Cs2SnI6 [Fm-3m] was studied in WC (remark: without LO-TO splitting), where its highest optical phonon frequency at Γ equals 164 cm-1.

Si3Ge13 [P3m1] was studied in PBE (remark: without LO-TO splitting), where its highest optical phonon frequency at Γ equals 381 cm-1.

ordered PbGe<sub>0.5</sub>Sn<sub>0.5</sub> [P3m1] was studied in SevenNet-l3i5 (machine-learned potential) (remark: without LO-TO splitting), where its highest optical phonon frequency at Γ equals 207 cm-1.

ZrHf3O8 [P2/m] was studied in r2SCAN (remark: without LO-TO splitting), where its highest optical phonon frequency at Γ equals 796 cm-1.

Within PBE, Cd<sub>2</sub>HgS<sub>2</sub>Se [P3m1] (remark: without LO-TO splitting) is found to have a highest optical phonon frequency at Γ of 270 cm-1.

Within PBE, ordered Mg<sub>0.5</sub>Zn<sub>0.5</sub>S<sub>0.75</sub>Se<sub>0.25</sub> [P3m1] (remark: without LO-TO splitting) is found to have a highest optical phonon frequency at Γ of 384 cm-1.

A free-standing 2D crystal of BN was studied in LDA (remark: without LO-TO splitting), where its highest optical phonon frequency at Γ equals 1390 cm-1.

Ni<sub>3</sub>Si [Pm-3m] was studied in PBE (remark: without LO-TO splitting), where its highest optical phonon frequency at Γ equals 318 cm-1.

Within MACE-MPA-0 (machine-learned potential), ordered Si<sub>0.5</sub>Sn<sub>0.5</sub> [Fm-3m] (under biaxial strain of -0.75% in the (001) plane) (remark: without LO-TO splitting) is found to have a highest optical phonon frequency at Γ of 187 cm-1.

Within LDA, InN [F-43m] (under biaxial strain of -3% in the (001) plane) (remark: without LO-TO splitting) is found to have a highest optical phonon frequency at Γ of 505 cm-1. Experiment gives InN (F-43m) a highest zone-centre phonon of 457 cm⁻¹ (film, Raman scattering).

CdGeNAs [P3m1] (using the CdGeNSb cell parameters) was studied in PBE (remark: without LO-TO splitting), where its highest optical phonon frequency at Γ equals 607 cm-1.

Zr<sub>7</sub>NiSi<sub>8</sub> [Pm] was studied in MACE-MPA-0 (machine-learned potential) (remark: without LO-TO splitting), where its highest optical phonon frequency at Γ equals 371 cm-1.